* KIrS$_2$, film, in (11$\bar{2}$0) orientation,, about 11 Å thick (on the ordered crystal's own axes), with Cs for the outermost K: DFT (r2SCAN) electron affinity 1.96 eV
* Ag$_2$In$_2$GeO$_6$ (C2/m), (010) surface plane, 9.5 Å film: mBEEF electron affinity 4.09 eV
* scheelite YNbO$_4$, (001) surface plane, 13.6 Å film: DFT (r2SCAN) electron affinity 3.38 eV
* AgAs$_2$ (P2$_1$/c), (001) surface plane, 15.4 Å film: sX-LDA electron affinity 4.97 eV
* Sr$_4$Sb$_2$O (I4mm), (100) surface plane, 4.9 Å film: DFT (r2SCAN) electron affinity 1.53 eV
* Ag$_2$GaBO$_4$ (I$\bar{4}$), (100) surface plane, 12.1 Å film: DFT (PBEsol) electron affinity 5.05 eV
* RuWO$_5$ (Amm2), (110) surface plane, 5.4 Å film: DFT (r2SCAN) electron affinity 6.10 eV
* RhPoBr, neutral Rh monovacancy (V$_\text{Rh}$) in a sheet, 36-atom cell: DFT (PBEsol) electron affinity 4.57 eV
* AgCoF$_4$ (Cmmm), (010) surface plane, 10.9 Å film: PBEsol+U (remark: not the ground state) electron affinity 6.31 eV
* α-YSF (P4/nmm), (100) surface, 9.3 Å film: r2SCAN+D3(BJ)+SOC electron affinity 3.30 eV
* NaLi2Sb (Fm-3m), (110) surface, 7.2 Å film: MS0 electron affinity 3.17 eV
* Cs4BeP2 (R-3m), (11-20) surface, 6.0 Å film: HLE17 electron affinity 1.18 eV
* AgZnGaS$_3$ (Cm), (010) surface plane, 5.7 Å film: DFT-LDA electron affinity 4.22 eV
* Fr$_5$AuBr$_4$ (I4/mmm), (100) surface plane, 7.8 Å film: DFT (r2SCAN) electron affinity 1.85 eV
* TaMoSe$_4$ (Cm), 2D slab, 1 layer: r2SCAN+D3(BJ) electron affinity 5.25 eV
* ZrS$_2$Br$_2$, neutral S on the Br site (S$_\text{Br}$) in a sheet, 30-atom cell: hybrid DFT (HSE06) (remark: doubtful) electron affinity 5.56 eV
* GeS (R3m), (11$\bar{2}$0) surface plane, 11.3 Å film: HSE06@PBE electron affinity 3.83 eV [lab value: GeS (Pnma): electron affinity = 4.11 eV (photoemission ionisation energy minus band gap)]
* NiTa2O6 (P42/mnm), (001) surface, 9.0 Å film: hybrid DFT (HSE06) electron affinity 4.31 eV
* antifluorite Mg$_2$Ge, (110) surface plane, 6.7 Å film: DFT (r2SCAN) electron affinity 4.03 eV
* La$_2$AsSb (P4/mmm), (110) surface plane, 9.4 Å film: HISS+SOC (remark: doubtful: this k-mesh is coarse for a metal) electron affinity 3.86 eV
* Ca$_2$AlBiO$_6$ (P2$_1$/c), (010) surface plane, 11.1 Å film: TM electron affinity 4.94 eV
* Cu$_2$CdGeSTe$_3$ (Cm), (010) surface plane, 12.7 Å film: DFT (PBEsol) electron affinity 4.45 eV
* CdGa$_2$HfO$_6$ (P$\bar{3}$m1), (10$\bar{1}$0) surface plane, 8.9 Å film: DFT (PBEsol) electron affinity 4.37 eV
* FrRuF$_6$ (R$\bar{3}$m), (11$\bar{2}$0) surface plane, 4.1 Å film: r2SCAN+D3(BJ) electron affinity 5.92 eV